Formula, Space group, System, expt., Functional, Remark, Result
CNbPbSn, P3m1, -, -, PBE+SOC, -, mean density of states in a window of roughly ±0.2 eV centred on EF 0.621 states/eV per atom; mean Fermi velocity ⟨vF⟩ 4.221 10⁵ m/s
niobium phosphide NbP, I4₁md, -, -, PET-MAD-S 1.6 (machine-learned potential), -, volume 16 Å³ per atom
ZrTi3O8, P2/m, -1.5% biaxial strain in the (100) plane, -, PET-OMAD-S (machine-learned potential), -, energy relative to the unstrained structure 4.677 meV/atom; direction-averaged in-plane stress σip (positive for tension) -4.636 GPa
HfGe2SiO8, Cmm2, -, -, revPBE, -, calculated energy band gap 2.4 eV
spinel Cr₂HgS₄, -, -, "ordered moment 2.7 μB (for Cr, 1.5 K, neutron powder diffraction)", LDA (VWN), -, highest spin magnetic moment among all atomic sites 2.801 μB
Cd2SeTe, P-4m2, +3% biaxial strain in the (001) plane, -, PET-MAD-S 1.6 (machine-learned potential), -, energy relative to the unstrained structure 5.910 meV/atom; direction-averaged in-plane stress σip (positive for tension) 1.021 GPa
wurtzite MgO, -, -, MgO (Fm-3m): band gap 7.6 eV, HSE06, -, "calculated direct gap Eg,dir 5.006 eV"
ordered Hg₀.₅Zn₀.₅S, P3m1, +0.5% isotropic strain within the (101̄0) plane, -, PET-OMAD-S+D3(BJ) (machine-learned potential), -, minimum optical phonon frequency ω_min at the Γ point (imaginary modes negative) 36.08 1/cm
cubic CsI₃Pb, -, -, -, GGA-PBEsol, -, calculated energy band gap 1.1 eV
strontium magnesium nitride SrMg₂N₂, P3̄m1, -2.4% isotropic strain within the (0001) plane, -, MACE-MPA-0+D3(BJ) (machine-learned potential), -, energy relative to the unstrained structure 11.93 meV/atom; direction-averaged in-plane stress σip (positive for tension) -5.894 GPa
ordered Hf₀.₅Zr₀.₅Se₂, I4̄m2, uniaxial strain ∥ [001]: +3%, -, GGA-PBE, without LO-TO splitting, ω_max(Γ) 198 1/cm
ordered HgSe₀.₇₅Te₀.₂₅, Cm, -, -, PET-MAD-S 1.6 (machine-learned potential), -, formation enthalpy -0.2 eV per atom
ordered HgS₀.₅Se₀.₅, P4̄m2, -0.5% isotropic strain within the (001) plane, -, PBEsol+D3, -, minimum optical phonon frequency ω_min at the Γ point (imaginary modes negative) 21.21 1/cm
In4PAsSb2, I-4, -, -, PBE+D3(BJ), -, formation enthalpy -0.1 eV per atom
MgAg2SiS4, Aem2, -, -, MACE-MPA-0 (machine-learned potential), -, incompressibility 54 GPa
barium calcium zirconium oxide BaCaZr₂O₆, Amm2, -, -, SevenNet-0 (machine-learned potential), -, volume 15 Å³ per atom
KCuZrS3, Cmcm, -, -, GGA-PBE, doubtful, effective mass of electrons 0.77 mₑ
Ru-Ir compound RuIr, Pm3̄m, at the lattice parameters of RuAl, -, SevenNet-l3i5 (machine-learned potential), -, second-order elastic constant C11 309.4 GPa; second-order elastic constant C12 374.8 GPa; second-order elastic constant C44 229.2 GPa
BiIn₂P, R3m, -, -, vdW-DF, -, mean density of states in a window of roughly ±0.2 eV centred on EF 0.201 states/eV per atom; mean Fermi velocity ⟨vF⟩ 3.406 10⁵ m/s
copper indium gallium selenide Cu₂InGaSe₄, I4̄, +2% isotropic strain within the (001) plane, -, PET-MAD-S 1.6 (machine-learned potential), -, volume 24 Å³ per atom
tetragonal GeO₂, -, Pnnm starting model, volume 9.21 Å³/atom (diffraction), GGA-PBE, -, volume 10 Å³ per atom
AlAsBSb, P3m1, -, -, PET-MAD-S 1.6 (machine-learned potential), -, minimum optical phonon frequency ω_min at the Γ point (imaginary modes negative) 79.29 1/cm
SnGe2O6, C2, +2% biaxial strain in the (010) plane, -, GGA-PBE, -, volume 16 Å³ per atom
AsI₃, R3̄, -, -, PBE0@PBE, -, "calculated direct gap Eg,dir 3.566 eV"